Calculated properties

In2BiTe [R-3m, No. 166] by optB86b-vdW → enthalpy of formation -0.11 eV/atom
InAl2NAs2 [Cm] by r2SCAN+SOC → enthalpy of formation -0.53 eV/atom
La3As2Bi [P-3m1, No. 164] by HSE06 → enthalpy of formation -1.63 eV/atom
PdSn2 [Pnnm, No. 58] by HSE06 → enthalpy of formation -0.42 eV/atom [measured: PdSn2 (I41/acd): formation enthalpy = -150 kJ/mol (at 300 K, by direct drop calorimetry)]
CuHg2GaS4 [I-42m, No. 121] by LDA (remark: doubtful: it includes the strain energy of another functional's geometry) → enthalpy of formation -0.46 eV/atom
V2IrC [R3m] by PET-OMAD-S (machine-learned potential) → enthalpy of formation -0.59 eV/atom
Au2AgNiIn2 [P-4m2, No. 115] by r2SCAN+rVV10 → enthalpy of formation 0.02 eV/atom
Sn6SiGe5 [Cm] by r2SCAN+D3(BJ) → enthalpy of formation 0.04 eV/atom
Cs3Au2I [Immm, No. 71] by PET-OMat-S (machine-learned potential) → enthalpy of formation -0.78 eV/atom
YCuSn [P63mc] by SCAN+rVV10 → enthalpy of formation -0.77 eV/atom
Ag2GaBSSe3 [P1] by TM (remark: doubtful: the cell isn't fully relaxed) → enthalpy of formation -0.25 eV/atom
ordered MoAs0.5P0.5 [Pmn21, No. 31] by r2SCAN → enthalpy of formation -0.44 eV/atom
RbKSb2S4 [C2, No. 5] by LDA (remark: doubtful: it includes the strain energy of another functional's geometry) → enthalpy of formation -0.79 eV/atom
NaNCO [Cmcm, No. 63] by HSE06+D3(BJ) → enthalpy of formation -0.20 eV/atom
Cd2GeSiAsP3 [P1] by WC (remark: doubtful: it includes the strain energy of another functional's geometry) → enthalpy of formation -0.12 eV/atom
LuSbS [I4/mmm, No. 139] by r2SCAN → enthalpy of formation -1.43 eV/atom
Mo6SiAs [Pm-3] by HSE06 → enthalpy of formation -0.20 eV/atom
TiRuAl2 [P-6m2, No. 187] by LDA → enthalpy of formation -0.36 eV/atom
Na2LiAu3C6 [R32] by r2SCAN → enthalpy of formation 0.16 eV/atom
Sr3CaPt4Ga2 [C2] by BEEF-vdW → enthalpy of formation -0.86 eV/atom
Y2ScNa3O6 [C2/m, No. 12] by PBEsol → enthalpy of formation -2.86 eV/atom
Cd3PbSTe3 [P3m1, No. 156] by PBEsol → enthalpy of formation -0.33 eV/atom
Ge3S4Se2 [P3m1, No. 156] by r2SCAN (remark: doubtful: it includes the strain energy of another functional's geometry) → enthalpy of formation -0.22 eV/atom
In2GaBSb2P2 [Pmm2, No. 25] by HSE06 → enthalpy of formation 0.02 eV/atom